Calculated properties

hexagonal Mn3Ge, (0001) facet | r2SCAN | vacuum work function: 4.20 eV
C4 F12 O5 Sb2 [C2/c] | r2SCAN | r2SCAN-calculated ε_inf: 2.07
B6 Co19 Pr5 [P6/mmm] | r2SCAN | cell volume per atom: 12.6 Å^3/atom; vs measured: volume 12.56 Å³/atom (diffraction)
P4 Se8 Si1 [F-43m] | r2SCAN+rVV10 | heat of formation: -0.04 eV atom⁻¹
As4 Ba3 Ni6 O24 V2 [P1] | r2SCAN | cell volume per atom: 12.8 Å^3/atom
Pt2 Th1 [I4/mmm] | r2SCAN | G: 67 GPa | elastic modulus: 176 GPa
Hg1 N1 O3 [P2_1] | r2SCAN+rVV10 | bulk elastic modulus: 26 GPa
Ca1 Sn3 Te4 [P4/mmm], anion: Te | r2SCAN+rVV10 | hydrolysis energy (forming H2Te): 0.04 eV per H₂O
Fe3Sn4 [C2/m] | r2SCAN | total magnetic moment per atom: 0.00 μB per atom
Ag1 In3 Sb2 Te2 [P-4m2] | r2SCAN+rVV10 | total magnetic moment per atom: 0.00 μB per atom
Mn1 Ni5 [Cmmm] | r2SCAN | total magnetic moment per atom: 1.17 μB per atom
Co4 Y3 [Immm] | r2SCAN | computed band gap E_g: 0.00 eV
Pt1 Tc3 Ti4 [Pmmm] | r2SCAN+DMFT at 600 K with a fixed double counting, paramagnetic | DMFT bandgap E_g in the PM phase: 0.0 eV | DMFT quasiparticle mass enhancement m*/m_b: 1.09 | linear specific-heat coefficient γ (DMFT, per f.u.): 8.5 mJ/(mol K²) | DMFT instantaneous local magnetic moment: 1.613 μB | long-time μ_loc (DMFT): 0.05 μB
cubic double perovskite Ba2YBiO6 | r2SCAN | cell volume per atom: 15.9 Å^3/atom; vs measured: volume 15.73 Å³/atom (diffraction)
Mn1 Ni1 O6 Sc2 [P2_1/c] | r2SCAN+U | bulk elastic modulus: 201 GPa
Fe2 Ga3 Mn4 [C2/m] | r2SCAN | total magnetic moment per atom: 0.66 μB per atom
Ag2 Mg1 S1 Se3 Si1 [Pc] | r2SCAN | mass density: 4.59 g cm⁻³ | energy above the lowest-energy combination of other phases: 24 meV/atom | cohesive energy: 3.50 eV atom⁻¹
Br1 Cs1 F4 [Immm] | r2SCAN+rVV10 | total magnetic moment per atom: 0.00 μB per atom
Ag1 Li2 Sb1 [F-43m] | r2SCAN | bulk elastic modulus: 50 GPa
CaAgPO4 [Cmcm] | HSE06 | computed smallest direct gap: 4.77 eV
CaRu2Ga2B [P4/mmm] | r2SCAN | heat of formation: -0.54 eV atom⁻¹
pyrite-type PdN2 [Pa-3] | r2SCAN | total magnetic moment per atom: 0.00 μB per atom
fluorite-type SrCl2 [Fm-3m] | diffusion Monte Carlo on cohesion (with LDA's fixed nodes) | E_coh (DMC): 4.34 eV atom⁻¹; vs measured: cohesive energy 295.2 kcal/mol, or 4.267 eV per atom
FeZrNbO6 [P42nm] | G₀W₀@r2SCAN | minimum direct quasiparticle gap within a single spin channel (G_0W_0, r²SCAN starting point): 3.30 eV | CBM spin splitting (G0W0, r²SCAN starting point): 0.00 eV | G0W0 quasiparticle band gap (r2SCAN starting point): 3.23 eV | valence band edge spin splitting (G0W0 on r2SCAN): 0.00 eV